Calculated properties

| formula | symmetry | experiment | functional | result |
|---|---|---|---|---|
| BHLu16O55Zr15 | Pm, #6 | - | r2SCAN meta-GGA | magnetic moment per atom 0.0 μB/atom |
| Co4CrFeSi2 | P4/mmm, #123 | Co2Fe0.5Cr0.5Si (alloy, cubic L2_1 Heusler, Fm-3m): saturation moment per atom 1.1 μB (5 K, vibrating sample magnetometry up to 50 kOe) | r2SCAN meta-GGA | maximum atomic magnetic moment μ_max 3.01 μB; magnetization 1.33 T; absolute DOS spin polarization at E_F 100 %; E(lowest non-FM order) − E(FM) 93 meV per magnetic atom |